[r2SCAN] tetragonal Zr₆IrAu intermetallic in No. 139: N(EF) with SOC = 0.70 per eV per atom
[r2SCAN] tetragonal SrMg₈Ir₄ intermetallic in No. 139: average Bader charge of Sr = 1.28 e, average Bader charge of Mg = 1.42 e, average Bader charge of Ir = -3.17 e
[r2SCAN] trigonal Y₃Pd₂Zn intermetallic in No. 164: reflection dip wavelength λ_dip = 400 nm, minimum reflectance of the dip = 27 %
[r2SCAN+rVV10] triclinic C₁₅H₁₁ClO in No. 2: average electron effective mass = 5.20 m_e
[r2SCAN] orthorhombic MgZn₂Ga₇ intermetallic in No. 65: avg. Bader vol. (Mg) = 6.0 Å3, avg. Bader vol. (Zn) = 17.6 Å3, avg. Bader vol. (Ga) = 21.0 Å3
[r2SCAN+U] triclinic CdMn₂(P₂O₇)₂ in No. 2: energy above the ground-state hull = 0.0 meV per atom, crystal density = 3.80 g/cm3
[r2SCAN] monoclinic CuZnGe₂O₆ in No. 15: electron DOS mass mde = 6.8 m_e, conduction-band effective DOS at room temperature = 4.5e+20 cm^-3, energy separation to the next conduction band of the same spin = 0.74 eV, hole effective mass = 5.9 m_e, density of states effective mass of holes = 7.7 m_e, valence band effective density of states Nv at room temperature = 5.4e+20 cm^-3
[r2SCAN] monoclinic Ta₄Nb₃W₂ intermetallic in No. 12: minimum Nb–W interatomic distance = 2.77 Å, minimum Ta–W interatomic distance = 2.79 Å, minimum Ta–Nb interatomic distance = 2.84 Å
[r2SCAN] CaSc3Au4 in R-3m: shear modulus = 33.6 GPa, Young modulus = 89.5 GPa, Poisson coefficient = 0.33, crystal density = 9.84 g/cm3, bulk modulus = 85.2 GPa, universal anisotropy index A^U = 0.41
[r2SCAN+U shifted to the HSE06 gap] layered perovskite potassium tetrafluoronickelate: refractive index in the long-wavelength limit = 1.46, optical permittivity ε_opt = 2.14, optical constant n at 589 nm = 1.47, birefringence Δn at long wavelengths = 0.003, birefringence Δn at 589 nm = 0.004, Abbe number Vd = 77 [lab value: refractive index = 1.432 (powder, at 589 nm, grain immersion in white light)]
[r2SCAN] orthorhombic scandium cobalt silicide (ScCo₂Si₄) in No. 62: mean ε2 over 800–2500 nm (interband only, no Drude term) = 20
[r2SCAN] monoclinic ZnB₂S₄O₁₆ in No. 14: B0 = 54 GPa